Simulation summary

We ran r2SCAN meta-GGA on Hf1 O6 Pb2 Ti1 [I4mm] and found that its calculated energy band gap is 2.64 eV.

When Gd1 O4 Tl1 V1 [Pnma] is calculated with PBE+U, the magnetization M is 1.14 μ_B/atom.

We ran HSE06 hybrid DFT on Se [P3121] (+1.5% biaxial strain in the (0001) plane) and found that its calculated minimum direct band gap is 1.348 eV. Experimentally, unstrained Se (P3221) has a smallest direct gap of 1.95 eV (at an unstated temperature).

When Mo1 S1 Se1 [P-6m2] is calculated with DFT-LDA, the atomic volume is 18.2 Å^3/atom.

When MgCuO2 [P3m1] is calculated with CHGNet 0.3.0 (machine-learned potential), the bulk elastic modulus is 101 GPa.

When Al1 Ge1 In1 La2 Si1 [Imm2] (uniaxially strained by +0.75% along [100]) is calculated with DFT (PBEsol), the atomic volume is 23.8 Å^3/atom.

We ran r2SCAN meta-GGA on Pd [Fm-3m] and found that its density of states N(E) averaged over approximately EF ± 0.2 eV is 2.059 states/eV per atom, its Fermi velocity averaged over the Fermi surface is 2.923 10⁵ m/s, its GH is 43.14 GPa, its VRH Young's modulus is 120.2 GPa, its C11 is 217.2 GPa and its C12 is 171.3 GPa. Experiment gives it a shear modulus of 43.6 GPa (fcc, 298 K, annealed), a Young's modulus of 117 GPa (cold worked), a C11 of 227.1 GPa (single crystal, 300 K) and a C12 of 176 GPa (cubic, single crystal, 298 K, adiabatic).

We ran DFT (PBE) on In2GaAs3 [P63mc] and found that its atomic volume is 27.7 Å^3/atom.

We ran PBE+D3(BJ) on Mo1 Re1 S3 Te1 [P3m1] ((0001) biaxial strain, ε = -0.5%) and found that its atomic volume is 18.3 Å^3/atom.

We ran DFT (PBEsol) on Ge2 Ni5 Pt1 Si4 [Pm] and found that its density of states N(E) averaged over approximately EF ± 0.4 eV is 0.283 states/eV per atom.

We ran MACE-MPA-0 (machine-learned potential) on O10 P4 Sb1 Ta1 [Pc] and found that its atomic volume is 15.3 Å^3/atom.

When 4H-SiC (ε_biax = +4.5% in the (0001) plane, all other strains zero) is calculated with GW (G0W0 from PBEsol), the calculated energy band gap is 2.68 eV. Measurements on unstrained SiC (4H, P63mc) find a band gap of 3.3 eV (approximate).

When Co1 Fe1 Ni1 Pt1 [Pmmm] is calculated with RPBE, the magnetization M is 1.40 μ_B/atom. In experiments on Co1 Fe1 Ni1 Pt1 (alloy, Fm-3m), the saturation moment per atom is 1.452 μB (50 K, isothermal magnetization).

We ran r2SCAN+D3(BJ) on Br6 Cs2 Ge1 Hg1 [P4/mmm] and found that its calculated energy band gap is 0.00 eV.

We ran DFT-LDA on O6 Pb2 Ti1 Zr1 [Amm2] (uniaxially strained by +1% along [100]) (remark: doubtful) and found that its average electron effective mass is 0.45 m_e.

We ran PET-OMAD-S (machine-learned potential) on Ag1 Cu1 N1 [Cmce] (remark: doubtful: it relaxed to a cell whose proportions differ from the given one's by over 8%) and found that its E_form is 0.62 eV/atom.